DFT results

Ca8Ni15SiO24(O2)8 (space group #6) | r2SCANh | density 3.83 g/cm^3 | decomposition energy (negative if stable) 156 meV atom⁻¹
V3Mo2Re4N8 (space group #187), (0001) facet | r2SCAN | electron work function 7.2 eV
SrYAl3O7 (space group #35), site: Sr | an estimate of Ce³⁺'s light (r2SCAN+U ΔSCF and a learned potential's force constants, scaled to measurement) | est. Ce(III) 5d-to-4f transition energy in emission 3.29 eV
1T-VSe2 | r2SCAN+rVV10 (remark: the magnetic order is undecided) | magnetic moment per atom 0.4 μB/atom
NaAgAuTaO4 (space group #13) | HSE06 | magnetic moment per atom 0.0 μB/atom
LiHgAl3Si3O12 (space group #147) | r2SCAN | volume per atom 13 A^3/atom
NaSrScMoO6 (space group #7) | r2SCAN | volume per atom 12 A^3/atom
SrPdO3 (space group P63cm) | r2SCAN+rVV10 | shear modulus G 46 GPa | Young's modulus 117 GPa
Ca2GaAl3O8 (space group #6), (101) facet | r2SCAN | surface formation energy 1.2 J/m2
Mg3Sn3Sb2I12 (space group #156), (11-20) facet | r2SCAN+rVV10 | surface formation energy 0.3 J/m2
NaCu3Sn2O6 (space group #12) | HSEsol | calculated minimum direct band gap 1.91 eV | calculated Eg (with SOC) 1.91 eV | density 5.87 g/cm^3 | decomposition energy (negative if stable) -4 meV atom⁻¹ [lab value: NaCu3Sn2O6 (C2/c): band gap = 2.2 eV (powder, diffuse reflectance at room temperature)]
Mn3Pd5CuPb (space group C2/m) | r2SCAN | formation energy -0.4 eV atom⁻¹
NaZr2NS2 (space group #164) | r2SCAN | formation energy -1.8 eV atom⁻¹
Cd2Sn7Te10 (space group R-3m), (0001) surface | r2SCAN | electron work function 6.1 eV
LaTaON2 (space group Pna21) | r2SCAN | magnetic moment per atom 0.0 μB/atom
SF6 (space group #164), (30-32) facet | r2SCAN+rVV10 | surface formation energy 0.1 J/m2